DFT results

Pb3CdSe4 in R-3m, (01-18)-oriented surface; r²SCAN+rVV10; surface energy: 0.41 J/m2
Ag2InAlO4 in P-3m1, temperature: 300, carriers: electrons, doping: 19; r²SCAN; effective phonon energy for polar optical scattering: 61 meV; input longitudinal modulus for the AMSET calculation: 197 GPa
BaAg2Au4 in I4/mmm; the Boltzmann equation for a metal (r²SCAN, scaled by Ziman's formula, with PBEsol's spin-orbit correction); electrical resistivity due to phonon scattering at 77 K in the Ziman approximation, using r2SCAN with any correction for spin-orbit interaction: 6.26 μΩ cm
orthorhombic indium(III) tungstate; HSE06 (remark: without LO-TO splitting); highest optical phonon frequency at Γ: 1055 cm-1
β-gallia; HSE06; computed minimum direct energy gap: 4.20 eV; computed E_g (with SOC): 4.18 eV [experimental value: smallest direct gap = 4.76 eV (β, monoclinic), band gap = 4.8 eV (β, 298 K)]
Zr2Ga in I4/mcm; r²SCAN; heat of formation: -0.53 eV atom⁻¹ [experimental value: formation enthalpy = -160 kJ/mol (give or take 0.022, by direct synthesis calorimetry)]
Sc3GaO6 in R-3; r²SCANh; total (electronic + ionic) dielectric constant: 13.3
nickel(II) metavanadate in C2/c; Boltzmann equation in r²SCAN+U (remark: without scattering by spins); lattice thermal conductivity anisotropy κ_max/κ_min at room temperature (r2SCAN+U, BTE): 1.78; minimum over directions of the lattice thermal conductivity κ_l at room temperature from Boltzmann transport using r2SCAN with a Hubbard U correction: 2.38 W/(m K); r2SCAN+U direction-averaged lattice thermal conductivity κ_L at room temperature: 3.10 W/(m K)
double perovskite La2ZnIrO6, (010)-oriented surface; r²SCAN; surface energy: 1.33 J/m2
Ga7AlP8 in F-43m; r²SCAN; density ρ: 3.91 g/cm3; E_hull (compound itself excluded from the hull): 1 meV per atom; E_coh: 3.71 eV atom⁻¹
alpha-Ta5Si3 in I4/mcm; r²SCAN; second-highest principal plasma energy divided by the highest: 0.85; planar-surface α_s: 44 %; luminous transmittance in daylight (10 nm film): 20 %; plasmonic quality factor −ε_1/ε_2 at 250 nm: 0.00; R(250 nm): 44 %; polarization-dependent reflectance difference (250 nm): 0 points
ZnBe2S3 in Fdd2; r²SCAN, of the electrons alone, at long wavelengths; optical birefringence: 0.014; index of refraction (n): 2.267
Mg6GaGe2 in P-62m; r²SCAN+rVV10; density ρ: 3.36 g/cm3; E_hull (compound itself excluded from the hull): 76 meV per atom; E_coh: 2.66 eV atom⁻¹; DOS at E_F: 0.21 per eV per atom
LiPt in P-6m2; r²SCAN+rVV10; net magnetization: 0.00 Bohr magnetons per atom
Sc2Ge2O7 in Fd-3m; PBE0; computed minimum direct energy gap: 6.50 eV; density ρ: 5.23 g/cm3; E_hull (compound itself excluded from the hull): 19 meV per atom
Cs3MnBr5 in I4/mcm; HSE06; computed minimum direct energy gap: 5.03 eV; computed E_g (with SOC): 4.92 eV
BaVTeO6 in P-31c, (10-11) surface; r²SCAN; surface energy: 0.38 J/m2
γ2-Mn5Al8 in R3m; Meep, on r²SCAN; dense-line contrast of the mask: 91.1 %; mask-induced best-focus difference between two pitches: 13.3 nm
CaBi2Te4 in R-3m; r²SCAN+rVV10; min. optical phonon freq.: 27 cm-1; highest zone-centre phonon wavenumber with the longitudinal-optical (LO) correction: 221 cm-1
PrNdCo4 in Pmmm; r²SCAN; heat of formation: -0.01 eV atom⁻¹
Cu2B2Se3S in C2; QSGW with the vertex; bandgap E_g (QSGW + vertex): 2.64 eV; lowest direct QP bandgap (QSGW incl. vertex correction): 2.64 eV
Ca5Zr3F22 in P21212; r²SCAN; computed band-gap energy: 6.22 eV
Cd2ZnSe3 in Cmc21, temperature: 900, bands: hse06, carriers: electrons, doping: 19; strained cells' stresses (r²SCAN+rVV10); input longitudinal modulus for the AMSET calculation: 82 GPa
Sn2Te5 in C2/m; r²SCAN+rVV10; bulk modulus B_0: 21 GPa
ZrTa2C2 in R-3m, (01-18)-oriented surface; r²SCAN; surface energy: 2.60 J/m2
MgGeP2 in I-42d; DD-r²SCANH with spin-orbit coupling; computed band-gap energy: 2.28 eV [experimental value: MgGeP2 (sphalerite, F-43m): band gap = 2.0 eV]
La2Ni2In in P4/mbm; r²SCAN; signed spin polarisation of the current (majority +, minority −): 0.00 %; smallest principal value of the plasma frequency tensor: 3.38 eV; ħω_p (largest principal component): 4.08 eV; product of bulk resistivity and electron mean free path: 16.0 10⁻¹⁶ Ω m²; resistivity–mean free path product along the most favorable axis: 13.3 10⁻¹⁶ Ω m²; highest ρλ among the transport axes: 17.7 10⁻¹⁶ Ω m²
Fe5Ni in Cmmm, (151) surface; r²SCAN; work function: 4.38 eV
Ca2InN in Cmcm, wavelength: 633, thickness: 10; PBEsol; CIELAB yellow-blue coordinate b*: -2; chroma √(a*² + b*²): 2; planar-surface α_s: 50 %; luminous transmittance in daylight (10 nm film): 35 %; energy width of the hyperbolic regime: 1.12 eV; polarization-dependent reflectance difference (633 nm): 11 points
Mg2VO3 in P-3m1, temperature: 300, grain: 50, mass of: V, mass: 24.3; Boltzmann equation in r²SCAN+U, with V's mass set to 24.3 (remark: without scattering by spins); directionally averaged κ_L at room temperature from the r2SCAN+U phonon BTE with one element's mass altered: 42.31 W/(m K); lattice thermal conductivity along the most conductive direction at room temperature from the Boltzmann transport equation (r2SCAN+U, atomic mass of one element changed): 43.76 W/(m K); lattice thermal conductivity along the least conductive direction at room temperature (BTE, r2SCAN+U, atomic mass of one element modified): 41.58 W/(m K); κ_L,max/κ_L,min at room temperature with the mass of one element modified (r²SCAN+U, BTE): 1.05; average κ_L without isotope scattering at room temperature (r2SCAN+U BTE, one element's mass changed): 47.73 W/(m K); lattice thermal conductivity along the a axis at room temperature from the Boltzmann transport equation using r²SCAN+U, with the mass of one element altered: 41.58 W/(m K)
Mg2GaPN4 in Pmn21, (010) surface; r²SCAN; surface energy: 1.57 J/m2
CaU2O6 in Immm; r²SCAN; heat of formation: -3.56 eV atom⁻¹